formula & space group & functional & V/N [Å³ per atom] & lab value \\
\hline
C18H10Cl2N2 & P21/c & rVV10 & 10 & volume 10.05 Å³/atom (113 K, diffraction) \\
cubic WS$_3$ & Pm$\bar{3}$m & GFN1-xTB (tight binding) & 25 & - \\